Crystal	Symmetry	System	observed	Functional	Result
scandium gallium aluminum nitride (Sc₂Ga₂Al₃N₇)	Cm, No. 8	-	-	GGA-PBEsol	a-axis length 9.383 Å; lattice parameter b 4.302 Å; unit-cell parameter c 6.695 Å; crystallographic density Dx 5.075 g cm⁻³; mean distance to the closest neighbouring atom 2.030 Å; conventional unit cell angle β 98.51 degrees
yttrium aluminum selenide (YAlSe₃)	Pm3̄m, No. 221	at 2.5 GPa	-	GGA-PBEsol	a-axis length 4.787 Å; crystallographic density Dx 5.340 g cm⁻³; mean distance to the closest neighbouring atom 2.592 Å; mean bond length between the Se site and its 2 nearest neighbours 2.394 Å
intermetallic Fe₅Co₂	Fmmm, No. 69	+1.6% biaxial strain in the (001) plane	-	GGA-PBEsol	a-axis length 2.833 Å; lattice parameter b 4.025 Å; unit-cell parameter c 27.40 Å; crystallographic density Dx 8.440 g cm⁻³; mean distance to the closest neighbouring atom 2.409 Å; shortest Fe nearest-neighbour distance 2.405 Å
CdZnAsI	R3m	-1% biaxial strain in the (0001) plane	-	GGA-PBEsol	a-axis length 4.385 Å; unit-cell parameter c 21.54 Å; crystallographic density Dx 5.271 g cm⁻³; mean distance to the closest neighbouring atom 2.515 Å; shortest I nearest-neighbour distance 2.849 Å; longest center-to-vertex distance in the I coordination polyhedron 2.849 Å
niobium tungsten silicide (NbWSi₄)	P2₁/m, No. 11	+2.4% biaxial strain in the (001) plane	-	GGA-PBEsol	a-axis length 4.709 Å; lattice parameter b 4.679 Å; unit-cell parameter c 7.881 Å; crystallographic density Dx 7.442 g cm⁻³; mean distance to the closest neighbouring atom 2.614 Å; shortest W nearest-neighbour distance 2.609 Å
lead hafnium zirconium oxide (Pb₃HfZr₂O₉)	Cmmm, No. 65	-	-	GGA-PBEsol	a-axis length 5.849 Å; lattice parameter b 17.60 Å; unit-cell parameter c 4.114 Å; crystallographic density Dx 8.834 g cm⁻³; mean distance to the closest neighbouring atom 2.191 Å
Ti2TaCu3	P3m1	at 15 GPa	-	GGA-PBEsol	a-axis length 2.635 Å; unit-cell parameter c 13.06 Å; crystallographic density Dx 9.885 g cm⁻³; mean distance to the closest neighbouring atom 2.573 Å
orthorhombic tridymite (silica)	C222₁, No. 20	+0.75% biaxial strain in the (001) plane	SiO2 (C2221): a = 5.034, b = 8.755, c = 8.212 Å (diffraction, on the paper's own axes); unstrained SiO2 (α-tridymite, C2221): density 2.26 g/cm³ (natural mineral)	GGA-PBEsol	a-axis length 5.036 Å; lattice parameter b 8.942 Å; unit-cell parameter c 8.320 Å; crystallographic density Dx 2.130 g cm⁻³; mean distance to the closest neighbouring atom 1.615 Å; shortest Si nearest-neighbour distance 1.610 Å
Ge₂Si₂TiZr	P2, No. 3	-0.5% biaxial strain in the (001) plane	-	r2SCAN meta-GGA	a-axis length 5.022 Å; lattice parameter b 8.614 Å; unit-cell parameter c 5.112 Å; crystallographic density Dx 5.868 g cm⁻³; mean distance to the closest neighbouring atom 2.640 Å; shortest Zr nearest-neighbour distance 2.674 Å
AlBN₂	P6̄m2, No. 187	-	-	rev-vdW-DF2	a-axis length 2.875 Å; unit-cell parameter c 6.905 Å; crystallographic density Dx 2.211 g cm⁻³; mean distance to the closest neighbouring atom 1.660 Å
scheelite-type potassium perruthenate	-	-	a = 5.609, c = 12.991 Å (scheelite type, X-ray diffraction), density 3.32 g/cm³	GGA-PBE	a-axis length 5.742 Å; unit-cell parameter c 13.06 Å; crystallographic density Dx 3.150 g cm⁻³; mean distance to the closest neighbouring atom 1.926 Å
calcium manganese oxide (CaMn₄O₈)	R3̄m, No. 166	-	-	GGA-PBEsol	a-axis length 5.610 Å; unit-cell parameter c 16.65 Å; crystallographic density Dx 4.257 g cm⁻³; mean distance to the closest neighbouring atom 1.945 Å; shortest O nearest-neighbour distance 1.896 Å; longest center-to-vertex distance in the O coordination polyhedron 1.934 Å
CGeO₈Si₂	P3, No. 143	-	-	GGA-PBE	a-axis length 4.811 Å; unit-cell parameter c 8.429 Å; crystallographic density Dx 2.642 g cm⁻³; mean distance to the closest neighbouring atom 1.532 Å; shortest Si nearest-neighbour distance 1.610 Å; longest center-to-vertex distance in the Si coordination polyhedron 1.625 Å
Ge₂HfO₈Zr	I4̄, No. 82	-3% uniaxial strain along [001]	-	GGA-PBEsol	a-axis length 4.896 Å; unit-cell parameter c 10.19 Å; crystallographic density Dx 7.382 g cm⁻³; mean distance to the closest neighbouring atom 1.840 Å; shortest Zr nearest-neighbour distance 2.149 Å; longest center-to-vertex distance in the Zr coordination polyhedron 2.212 Å
Al₄As₃P	Pmm2, No. 25	-	-	GGA-PBEsol	a-axis length 3.980 Å; lattice parameter b 7.960 Å; unit-cell parameter c 5.624 Å; crystallographic density Dx 3.389 g cm⁻³; mean distance to the closest neighbouring atom 2.417 Å; shortest As nearest-neighbour distance 2.450 Å
hafnium zirconium titanium nitride (Hf₂ZrTiN₄)	P2/m, No. 10	-0.5% biaxial strain in the (001) plane	-	GGA-PBEsol	a-axis length 5.418 Å; lattice parameter b 3.138 Å; unit-cell parameter c 5.467 Å; crystallographic density Dx 10.46 g cm⁻³; mean distance to the closest neighbouring atom 2.208 Å; shortest Ti nearest-neighbour distance 2.203 Å